HLE17 run on monoclinic Ba-Sn-In compound Ba2SnIn (Cm, no. 8), uniaxial strain ∥ [100]: -3% finished: density of states within about 0.2 eV of the Fermi level = 0.691 states/eV per atom, mean Fermi velocity = 3.267 10⁵ m/s
HSE06 run on orthorhombic hafnium zirconium gallium antimonide HfZr5GaSb2 (Amm2, no. 38), (001) in-plane biaxial strain of -2% finished: volume = 21.1 Å³ per atom
PBEsol run on orthorhombic Ge2N2O (Cmc2_1, no. 36) finished: hole mass (harmonic mean over directions) = 1.464 m_e
vdW-DF-C09 run on tetragonal cesium iron oxide Cs3FeO4 (I4/mmm, no. 139) finished: magnetic moment = 0.60 μB per atom
BLYP run on vacancy-ordered double perovskite rubidium hexachlorostannate(IV) finished: bulk modulus = 9 GPa
HSE06 run on orthorhombic bismuth orthotantalate (BiTaO4) (Cmc2_1, no. 36) finished: computed smallest direct gap = 4.286 eV; vs measured: BiTaO4 (P-1): band gap 2.77 eV (powder, UV-visible diffuse reflectance)
r²SCAN run on cubic Li-V-Rh-Tl compound LiVRhTl (F-43m, no. 216), lattice fixed to that of LiTaRhTl (remark: doubtful) finished: electron effective mass = 0.70 electron masses
PBEsol run on rhombohedral W-Mn compound W4Mn3 (R-3m, no. 166) finished: transverse speed of sound in a polycrystal = 2.739 km/s, elastic Debye temperature = 380.6 K
HSE06 run on monoclinic Cu2CdSiO2Te2 (C2, no. 5) finished: computed band gap = 1.47 eV
HISS run on orthorhombic hafnium indium phosphide Hf3InP (Cmcm, no. 63), uniaxial strain ∥ [010]: +2.4% finished: density of states within about 0.2 eV of the Fermi level = 0.522 states/eV per atom
LDA run on triclinic C12H16Cl4N2O6Pt (P-1, no. 2), 2 GPa finished: computed smallest direct gap = 1.323 eV
r2SCAN+rVV10 run on trigonal Hf3PtS6Se2 (P3m1, no. 156) finished: computed smallest direct gap = 1.490 eV
r²SCAN run on InAlN2 (P3m1) finished: computed band gap = 1.38 eV; vs measured: Al0.5In0.5N (alloy, wurtzite, P63mc): optical gap 2.56 eV (film, sputtered on sapphire, degenerate n-type 10^20-10^21 cm-3, Burstein-Moss shifted)
r²SCAN run on rhombohedral MgCd6Se5Te2 (R3m, no. 160) finished: density = 5.261 g/cm³, mean distance to the nearest neighbour = 2.673 Å, lattice constant a = 4.417 Å, lattice constant c = 75.58 Å, mean distance from the Cd site to its 4 nearest neighbours = 2.705 Å
PBEsol run on tetragonal chromium platinum nickel phosphide CrPt4NiP (P4/mmm, no. 123) finished: formation energy = -0.30 eV per atom
r²SCAN run on MnNiGe (P63/mmc), spins 90° spiral finished: computed band gap = 0.00 eV
r²SCAN run on ZrNbCN (Pmma), +1% biaxial strain in the (001) plane, other dimensions held finished: density of states within about 0.2 eV of the Fermi level = 0.230 states/eV per atom, energy relative to the unstrained cell = 4.881 meV/atom, mean in-plane stress, positive in tension = 6.800 GPa
PET-OMAD-S (machine-learned potential) run on triclinic zirconium molybdenum tungsten oxide Zr2Mo3WO16 (P1, no. 1) finished: volume = 12.9 Å³ per atom
vdW-DF3-opt2 run on monoclinic Sc-Au-Zn-In compound Sc3Au2Zn2In2 (Cm, no. 8) finished: density of states within about 0.2 eV of the Fermi level = 0.669 states/eV per atom
SevenNet-l3i5 (machine-learned potential) run on BaSr3Au4Si4 (C2/m) (remark: without LO-TO splitting) finished: highest zone-center phonon = 294 cm⁻¹
PBEsol run on GeBi2Se4 (I-4m2) finished: computed band gap = 0.00 eV
PBEsol run on hexagonal scandium zinc telluride Sc6ZnTe2 (P-62m, no. 189) finished: density of states within about 0.2 eV of the Fermi level = 1.155 states/eV per atom
AK13 run on rhombohedral magnesium mercury zinc telluride Mg2HgZn2Te5 (R3m, no. 160) finished: hole mass (harmonic mean over directions) = 0.397 m_e
SevenNet-l3i5 (machine-learned potential) run on trigonal gold indium antimonide Au4In3Sb3 (P3m1, no. 156), (0001) in-plane biaxial strain of -1% finished: energy relative to the unstrained cell = 0.671 meV/atom, mean in-plane stress, positive in tension = -0.425 GPa